First-principles data

compound  symmetry  case  measured  method  result
2H-MoSSe  P63mc  -1% biaxial strain in the (0001) plane  -  rev-vdW-DF2  a-axis length 3.201 Å; lattice parameter c 12.70 Å; volumetric mass density 6.099 g cm⁻³; mean nearest-neighbor separation 2.449 Å; smallest first-neighbour distance of selenium 2.530 Å; longest Se–neighbour distance in the first coordination sphere 2.530 Å
AlBNP  P3m1, trigonal  uniaxial strain ∥ [11-20]: -0.5%  -  PBEsol  theoretical Eg^dir 1.231 eV
ordered Ga0.5Al0.5As  P3m1, trigonal  +3.6% uniaxial deformation along [0001], cell otherwise fixed  -  PBE0  theoretical Eg^dir 1.969 eV
SnP3  R-3m, rhombohedral  -  -  PET-MAD-S 1.6 (machine-learned potential)  enthalpy of formation -0.02 eV per atom
thiogallate-type CdAl2Se4  -  -  band gap 3.08 eV (13 K, optical energy gap)  PBEsol+D3  theoretical Eg^dir 2.143 eV
Ag2AlInTe4  I-4, tetragonal  -  -  r²SCAN+rVV10  average electron effective mass 0.10 m₀
rock-salt SrS  Fm-3m, cubic  -  -  LDA  longitudinal wave speed cL in a polycrystal 5.289 km/s; isotropic aggregate VS 3.098 km/s; Debye temperature from elastic wave velocities 346.5 K
zinc-blende GaP  -  (001) in-plane biaxial strain of -0.8%  GaP (F-43m): thermal conductivity 0.77 W/(cm K) (300 K, n-type); unstrained GaP (F-43m): thermal conductivity 75 W/(m K) (300 K); unstrained GaP (zincblende, F-43m): thermal conductivity 77 W/(m K) (298 K)  PBEsol  orientation-averaged phonon thermal conductivity at room temperature 110.8 W/m-K; phonon thermal conductivity perpendicular to the c-axis at room temperature 109.9 W/m-K; phonon thermal conductivity along the c-axis at room temperature 112.8 W/m-K; isotopically pure lattice thermal conductivity κ_pure at room temperature, averaged over x, y and z 124.4 W/m-K